Calculated properties

tetragonal Ni6Se2Si (I4mm) | HSE | calculated band gap: 0.00 eV
orthorhombic CsLi4RbSb2 (Pmm2) | HSE | calculated band gap: 1.37 eV
hexagonal GeNi3Sc2 (P63/mmc) | r²SCAN | calculated band gap: 0.00 eV
monoclinic C6H6ClN3 (P21/c) | HSE | calculated band gap: 3.85 eV
KNa2HfCl8 (P2/m) | HSE | calculated band gap: 1.71 eV
orthorhombic AmLaO7Zr2 (Imma) | HSE | calculated band gap: 3.24 eV
tetragonal CdLa2Si2 (P4/mbm) | r²SCAN | calculated band gap: 0.00 eV
cubic CaCs2F6Mn (Fm-3m) | HSE | calculated band gap: 5.98 eV
tetragonal Mn3Pt12Sc (P4/mmm) | r²SCAN | calculated band gap: 0.00 eV
KAuCl2 (R-3m) | HSE | calculated band gap: 4.09 eV
CaSiO3 (Imma) | r²SCAN | calculated band gap: 5.02 eV
langasite-type Ga5GeLa3O14 | HSE | calculated band gap: 5.23 eV
monoclinic HfLaO11Ta3 (C2) | HSE | calculated band gap: 5.00 eV
tetragonal BaCuFeCmO5 (P4mm) | r²SCAN+U | calculated band gap: 0.28 eV
hexagonal PPuRh (P63/mmc) | HSE | calculated band gap: 0.00 eV
YAuSi (Pmmm) | HSE | calculated band gap: 0.00 eV
rhombohedral FrS2Yb (R-3m) | r²SCAN+rVV10 | calculated band gap: 0.00 eV
monoclinic AuInS2 (P2/c) | r²SCAN | calculated band gap: 1.00 eV
tetragonal CaIn4Mg2 (I4/mmm) | r²SCAN | calculated band gap: 0.00 eV
orthorhombic Cl5CuRb3 (Ibam) | HSE | calculated band gap: 2.27 eV
r-BS (R-3m) | GW (G0W0@r²SCAN) | calculated band gap: 3.46 eV [experiment: band gap 3.1 eV (rhombohedral layered r-BS, powder, 300 K, UV-visible absorption spectroscopy)]
orthorhombic CHfTi2 (Cmmm) | r²SCAN | calculated band gap: 0.00 eV
rhombohedral CN3S3Y8 (R-3m) | r²SCAN | calculated band gap: 0.00 eV
YTeBr (Pmmn) | HSE | calculated band gap: 1.97 eV